Within PET-OMat-S (machine-learned potential), AgPb in Pm-3m (remark: without LO-TO splitting) is found to have a top optical phonon of 71 cm⁻¹. Experimentally, GaAgO2 (3-layer polytype, R-3m) has a highest zone-centre phonon of 674 cm⁻¹ (powder, Raman). GaAgO2 in P4/mmm, #123 was studied in LDA (remark: without LO-TO splitting), where its top optical phonon equals 663 cm⁻¹.